Compound; Space group; System; experiment; Functional; Remark; Result
WCrN2; P3m1, no. 156; -; -; PBE; -; "density of states within about 0.2 eV of the Fermi energy 0.436 states/eV per atom; average Fermi velocity 2.691 10⁵ m/s; spin polarization P close to the Fermi level 46.37 %; largest on-site spin moment 1.834 Bohr magnetons; Drude plasma energy ħω_p averaged over directions 2.973 eV; ω_p (basal plane) 3.203 eV"
YInN2; R-3m, no. 166; at a pressure of 4.5 GPa; -; GW (G₀W₀@PBE); -; calculated band-gap energy 2.55 eV
LiBiCl4; -; 2D sheet; -; PBEsol; -; conduction band minimum below the vacuum level 4.57 eV
NbSnS2Se2; P-6m2, no. 187; -; -; PBE+D3(BJ); -; density of states within about 0.2 eV of the Fermi energy 0.490 states/eV per atom
TaCu; Pm-3m; started as CsCl type; -; PBE; -; formation energy per atom 0.20 eV atom⁻¹
CsCl-type TiRh; -; -; -; PBEsol; -; "density of states within about 0.2 eV of the Fermi energy 1.383 states/eV per atom; average Fermi velocity 3.500 10⁵ m/s"
auricupride (AuCu3); -; -; a = 3.743 Å (L1_2, 293 K); PBE; -; "a-axis length 3.782 angstrom; theoretical density 11.90 g/cm^3; average nearest-neighbor distance 2.674 angstrom"
lead titanium oxide; Amm2, no. 38; -2% isotropic strain within the (001) plane; unstrained PbTiO3 (P4mm): volume 12.68 Å³/atom (298 K, diffraction); MACE-MPA-0 (machine-learned potential); -; volume per atom 12.8 Å^3/atom
PtCuAl4; P4/mmm, no. 123; at a pressure of 2 GPa; -; LDA; -; density of states within about 0.2 eV of the Fermi energy 0.358 states/eV per atom
Hf2Au; I4/mmm, no. 139; -; -; r2SCAN; -; "density of states within about 0.2 eV of the Fermi energy 0.305 states/eV per atom; average Fermi velocity 5.536 10⁵ m/s"
wurtzite aluminium nitride; -; using the WN cell parameters; AlN (F-43m): highest zone-centre phonon 646 cm⁻¹ (film, infrared spectroscopic ellipsometry); PBE; without LO-TO splitting; highest-frequency Γ mode without LO–TO splitting 881 cm⁻¹
wurtzite zinc(II) sulfide; -; -; ZnS (F-43m): highest zone-centre phonon 277 cm⁻¹ (Raman scattering at room temperature); r2SCAN; without LO-TO splitting; highest-frequency Γ mode without LO–TO splitting 343 cm⁻¹
Sn2Hf4C3Ge3; P3m1, no. 156; -; -; LDA; -; density of states within about 0.4 eV of the Fermi energy 0.445 states/eV per atom
LiAu3; Pm-3m; on the lattice of NiAu3; -; SevenNet-l3i5 (machine-learned potential); -; "isotropic shear modulus μ (Hill approximation) 25.17 GPa; Young's modulus (Voigt–Reuss–Hill average) 70.58 GPa; C11 148.2 GPa; C12 105.8 GPa; C44 28.25 GPa; Poisson's ratio (Voigt–Reuss–Hill average) 0.402"
LiGe3O4; Cmmm, no. 65; at a pressure of 20 GPa; -; PBE; -; "a-axis length 6.258 angstrom; unit-cell edge length b 8.523 angstrom; c 3.112 angstrom; theoretical density 5.779 g/cm^3; average nearest-neighbor distance 2.097 angstrom; mean Ge-site bond distance (CN = 6) 2.217 angstrom"
zinc-blende InP; F-43m; -; shear modulus 33 GPa, Young's modulus 89 GPa; PBE; -; "isotropic shear modulus μ (Hill approximation) 31.31 GPa; Young's modulus (Voigt–Reuss–Hill average) 79.87 GPa; ΔE relative to the WZ phase -5.77 meV atom⁻¹"